Benchmark for krauskopfite (BaSi2O4(OH)2·2H2O)

Volume. Calculations give 10.29 Å³/atom with DFT-r2SCAN. In the lab it is 10.32 Å³/atom (diffraction).

Density. Calculations give 3.11 g/cm³ with DFT-r2SCAN. Experiment gives 3.14 g/cm³ (krauskopfite, single crystal, measured specific gravity).